Compound; Symmetry; System; Theory; Cell volume per atom [A^3/atom]; expt.
ordered Sn0.25Si0.75O2; Fmm2, orthorhombic; under an applied pressure of 4 GPa; WC; 19.2; -
Gd2Sn2O7; Fd-3m, cubic; -; PBE+U; 13.5; -
InBAl2N4; Pm, monoclinic; -; PET-OMat-S (machine-learned potential); 10.6; -
3R-TaS2; -; under an applied pressure of 0.5 GPa; r2SCAN+rVV10; 19.4; TaS2 (Fmm2) at ambient pressure: volume = 35.06 Å³/atom (diffraction)
SrFeCO2; P4/mmm, tetragonal; spin-restricted; GGA-PBE; 11.6; -
Ag2NiSn; Fm-3m; -; DFT-LDA; 15.9; -
Sr2ZnN2; I4/mmm, tetragonal; (001) biaxial strain, ε = +2%; GGA-PBEsol; 19.1; unstrained Sr2ZnN2 (I4/mmm): volume = 19.24 Å³/atom (diffraction)
La2TiMoN4; P-6m2, hexagonal; -; LAK; 13.4; -
Nb2O5; I4/mmm, tetragonal; -; GGA-PBE; 19.0; Nb2O5 (C2/c): volume = 11.91 Å³/atom (diffraction)
Sc2InN3; I4/mmm, tetragonal; -; DFT-LDA; 11.4; -
HfTi2MoO8; Imm2; -; r2SCAN meta-GGA; 11.2; -
La3TiAl2O9; P4/mmm, tetragonal; -; SevenNet-l3i5 (machine-learned potential); 11.6; -